Simulation summary

Crystal; Space group; Case; Theory; Remark; V/N [Å³ per atom]; expt.
bcc tantalum metal; -; -1.5% equibiaxial strain in (111); PET-OMAD-S (machine-learned potential); -; 17.5; unstrained Ta (Im-3m): volume 18.06 Å³/atom (diffraction)
GaN (gallium(III) nitride); -; +3% equibiaxial strain in (11-20); PET-MAD-S 1.6 (machine-learned potential); -; 11.9; unstrained GaN (P63mc): volume 11.52 Å³/atom (diffraction)
SrPdSb; P63/mmc; -; MS-B86bl; -; 27.8; -
Zn₃MgSe₂Te₂; P3m1, #156; under 8 GPa; DFT-r2SCAN; -; 23.7; -
Cu2CdTiS2Se2; Fmm2; -; r²SCAN+rVV10; -; 21.3; -
cubic perovskite strontium ferrate(IV); -; -; SCAN+rVV10; -; 11.1; -
BaSrAsI; R3m; -; DFT-PBEsol; -; 37.4; -
Ag₂Si; R-3m, #166; -; optB88-vdW; -; 17.8; -
CdBe4SSe4; I-4m2; -; PET-MAD-S 1.6 (machine-learned potential); -; 18.5; -
O1-nickel(IV) oxide; P-3m1, #164; -; HSE06+D3(BJ); -; 9.7; -
AlZnNi₃Sr; P2/m, #10; -; DFT-PBEsol; -; 15.4; -
Hg₆BeSe₅Te₂; R3m, #160; -; DFT-PBEsol; -; 28.6; -
Al₆Ga₃ZrHf₂; Fmmm, #69; +1.6% equibiaxial strain in (001); r²SCAN+SOC; -; 17.6; -
CaMnRhP2; I-4m2; -1% uniaxial strain along [100]; MACE-MPA-0 (machine-learned potential); -; 15.6; -
Pd₂P₄S₅O₇; P1, #1; -; vdW-DF2; -; 17.6; -
NiCoGeSi₃; R3m, #160; under uniaxial strain of +1.6% in the [0001] direction; vdW-DF2; -; 14.9; -
Be₂LiNaSb₂; P-3m1, #164; -; DFT-PBEsol; -; 19.4; -
CuIn; P6₃/mmc, #194; -; DFT-PBEsol; -; 18.3; -
Zn₅Ti; P2/m, #10; -; DFT-PBEsol; -; 14.2; -
YInAl2N4; I-4; +1.5% biaxial strain in the (001) plane; DFT-HSE06; -; 13.2; -
AuSrGe₃; I4mm, #107; -; r²SCAN+rVV10; -; 21.3; -
MnLiCsTe₂; I-4m2, #119; -; DFT-PBEsol; not the ground state; 31.0; -
AgPdPtHf; I-4m2, #119; -; r²SCAN+rVV10; -; 16.3; -
Al₅Cu; P-1, #2; -; DFT-PBEsol; -; 15.2; -